* Zn₃Mg₃S₄Se₂ (P3m1), +2% uniaxial deformation along [11̄00]: DFT-PBEsol V/N 22.1 Å3/atom
* NbTa₃Li₄O₁₂ (Im3̄m): hybrid DFT (HSE06) V/N 12.1 Å3/atom
* Bi₂Ni₂LaMg (P3̄m1): DFT (r2SCAN) V/N 21.6 Å3/atom
* Ca2Pt2In (Immm): PET-OMat-S (machine-learned potential) V/N 23.1 Å3/atom
* Cr₄SrSe₈ (R3̄m), opposite spins on successive (101̄0) layers: DFT (r2SCAN) V/N 25.1 Å3/atom
* monoclinic TaBiBa₂O₆, -3% isotropic strain within the (010) plane: hybrid DFT (HSE06) V/N 15.1 Å3/atom
* Cr₂BaO₅ (Pmmn): CHGNet 0.3.0 (machine-learned potential) V/N 15.3 Å3/atom
* Sn₃Ni₄CoY₂ (P4̄m2): DFT-PBEsol V/N 17.5 Å3/atom
* LaAsSb (P4/nmm): DFT-PBEsol V/N 26.3 Å3/atom
* HgPbSrO₂Cl₂ (Cm): DFT-PBEsol V/N 21.4 Å3/atom
* MgC₂ (P4₂/mnm), -0.8% isotropic strain within the (001) plane: hybrid DFT (HSE06) V/N 12.6 Å3/atom
* TiTe₃ (P4/mmm), +1% isotropic strain within the (110) plane: SevenNet-l3i5 (machine-learned potential) V/N 27.8 Å3/atom
* La₅As₄Bi (I4/mmm), -3% uniaxial deformation along [110]: DFT (r2SCAN) V/N 30.5 Å3/atom
* In3Ga3NP4As (P1), -1.5% biaxial strain in the (010) plane: PET-OMAD-S+D3(BJ) (machine-learned potential) V/N 20.3 Å3/atom
* LiLa2RuO6 (P21/c), +1% uniaxial strain along [100]: DFT-PBEsol V/N 12.1 Å3/atom; vs observed: unstrained LiLa2RuO6 (P21/c): volume 12.20 Å³/atom (diffraction)
* C₂₈H₁₀F₈Te₄ (P2₁/c): r2SCAN+D3(BJ) V/N 12.4 Å3/atom
* Al₈Ga₄PtNiY₂ (I4/mmm): DFT (r2SCAN) V/N 17.6 Å3/atom
* WTiCSi (R3m), +2.4% isotropic strain within the (0001) plane: DFT (r2SCAN) V/N 13.3 Å3/atom
* SnPb₂S₃ (Amm2): DFT (r2SCAN) V/N 25.9 Å3/atom
* GdKSSe (R3m): DFT-PBEsol V/N 27.1 Å3/atom
* C₈H₄As₂ (P2₁/c): rVV10 V/N 14.9 Å3/atom
* bcc Ar (Im-3m): PBEsol+D3(BJ) V/N 39.9 Å3/atom
* TiSn3S8 (P3m1), +1% uniaxial strain along [1-100]: rev-vdW-DF2 V/N 22.4 Å3/atom
* NiPd₃Ir (Cm): DFT-PBEsol V/N 13.6 Å3/atom
* ZnInCsF₆ (P312): DFT (r2SCAN) V/N 19.2 Å3/atom
* Ta3Cr2 (I4/mmm), +2.4% biaxial strain in the (001) plane: BEEF-vdW V/N 16.0 Å3/atom
* Al₂Ba₂O₅ (P4/mmm), at a pressure of 10 GPa: DFT (r2SCAN) V/N 12.5 Å3/atom
* MnCuRbTe₂ (I4̄m2), +1.2% uniaxial deformation along [001]: hybrid DFT (HSE06) V/N 30.3 Å3/atom
* Cu₂SrSiTe₄ (I222): MACE-MPA-0 (machine-learned potential) V/N 29.4 Å3/atom
* Pt₅Yb (P6/mmm): TPSS V/N 18.0 Å3/atom
* TiRuBi₂O₆ (R3̄m), at a pressure of 6 GPa: DFT (r2SCAN) V/N 12.3 Å3/atom
* C₂₈H₂₂O₂S₄ (P2₁/c), at a pressure of 3 GPa: r2SCAN+D3(BJ) V/N 9.1 Å3/atom; vs observed: C28H22O2S4 (P21/c) at ambient pressure: volume 10.96 Å³/atom (173 K, diffraction)